Simulation summary

Crystal	Space group	System	experimental value	Theory	Remark	Atomic volume [Å^3/atom]
GaAl<sub>2</sub>BN<sub>4</sub>	Pm, #6	-	-	DFT-PBE	-	10
BiTe (bismuth telluride)	R-3m, #166	+0.5% biaxial strain in the (0001) plane	unstrained BiTe (P-3m1): volume = 33.94 Å³/atom (diffraction)	vdW-DF-cx	-	33
TiTa<sub>2</sub>C<sub>2</sub>Si	P-3m1, #164	-	-	MACE-MPA-0 (machine-learned potential)	-	13
Ca<sub>2</sub>OF<sub>2</sub>	Cmmm, #65	at 3 GPa	-	DFT-PBEsol	-	14
ordered In<sub>0.75</sub>Ga<sub>0.25</sub>P	P-43m, #215	-	-	r²SCAN+rVV10	-	24
NbMo<sub>3</sub>S<sub>7</sub>Se	P3m1, #156	+1% biaxial strain in the (0001) plane	-	GFN1-xTB (tight binding)	doubtful: it relaxed to a cell whose proportions differ from the given one's by over 8%	18
HfTa<sub>3</sub>Si<sub>4</sub> (hafnium tantalum silicide)	Pm, #6	-	-	PET-OMAD-S (machine-learned potential)	-	15
intermetallic FeMnCdPb	P4mm, #99	-	-	DFT-PBEsol	-	17
WP2	C2/m	+2.4% uniaxial strain along [001]	unstrained WP2 (C2/m): volume = 14.60 Å³/atom (diffraction)	DFT-PBE	-	15
CrVO<sub>3</sub> (chromium vanadium oxide)	R32, #155	-	-	DFT-PBE	-	10
CuP<sub>2</sub>SbSe<sub>6</sub>	P-31c, #163	+0.8% biaxial strain in the (11-20) plane	-	PBE+D3(BJ)	-	24
Sc<sub>2</sub>GaN<sub>3</sub> (scandium gallium nitride)	P-3m1, #164	-	-	DFT-PBE	-	11
TaSbO<sub>5</sub>	P2/m, #10	-	-	DFT-PBEsol	-	12
GdS	Fm-3m	-3% biaxial strain in the (11-20) plane	-	DFT-PBEsol	-	20
Ga<sub>5</sub>AlAs<sub>6</sub> (gallium aluminum arsenide)	Cm, #8	-	-	GFN1-xTB (tight binding)	-	24
PbSnO<sub>3</sub> (lead tin oxide)	Amm2, #38	-	PbSnO3 (Fd-3m): volume = 15.39 Å³/atom (diffraction)	PET-MAD-S 1.6 (machine-learned potential)	-	14
PdTaNbSe<sub>6</sub> (palladium tantalum niobium selenide)	Cm, #8	-0.75% biaxial strain in the (001) plane	-	r²SCAN+rVV10	-	22
Au	Fm-3m, #225	-0.75% biaxial strain in the (001) plane	unstrained Au (Fm-3m): volume = 16.88 Å³/atom (293 K, diffraction)	DFT (r2SCAN)	-	18
Zn3SSe2	P3m1	-	-	DFT-PBEsol	-	21
hexagonal ZnS	-	+2.4% biaxial strain in the (0001) plane	unstrained ZnS (P63mc): volume = 19.81 Å³/atom (diffraction)	PBE+D3	-	20
ordered Ta<sub>0.5</sub>Nb<sub>0.5</sub>N	P-6, #174	-	-	DFT-PBE	-	12
Zn<sub>2</sub>GeTe<sub>3</sub>	P3m1, #156	-	-	DFT (LDA)	-	29
Ga2AlN2P	P3m1	+0.75% biaxial strain in the (0001) plane	-	DFT (r2SCAN)	-	14
Ga3Al2P5	Cm	-1% uniaxial strain along [100]	-	SevenNet-0 (machine-learned potential)	-	21
monoclinic InSe	C2/m	+2.25% uniaxial strain along [010]	-	PET-OMAD-S+D3(BJ) (machine-learned potential)	-	24
PbBiFeTiO<sub>6</sub>	Imm2, #44	+3% biaxial strain in the (001) plane	-	DFT-PBEsol	-	13
NbC (niobium carbide)	R3m, #160	-	NbC (Fm-3m): volume = 11.16 Å³/atom (diffraction)	optB88-vdW	-	13
rutile VO<sub>2</sub>	-	+0.5% biaxial strain in the (001) plane	unstrained VO2 (P42/mnm): volume = 9.77 Å³/atom (diffraction)	DFT-PBEsol	doubtful	10
MnSi<sub>12</sub>C<sub>2</sub>	Imma, #74	-	-	DFT-PBE	-	15
MgGeN<sub>2</sub>	P2<sub>1</sub>/c, #14	+2% biaxial strain in the (010) plane	-	PET-OMAD-S (machine-learned potential)	-	13
CuMn<sub>4</sub>AlSe<sub>8</sub> (copper manganese aluminum selenide)	F-43m, #216	-	-	DFT-PBE	-	21
Ga<sub>2</sub>AlP<sub>2</sub>Sb	P3m1, #156	-	-	DFT-PBEsol	-	23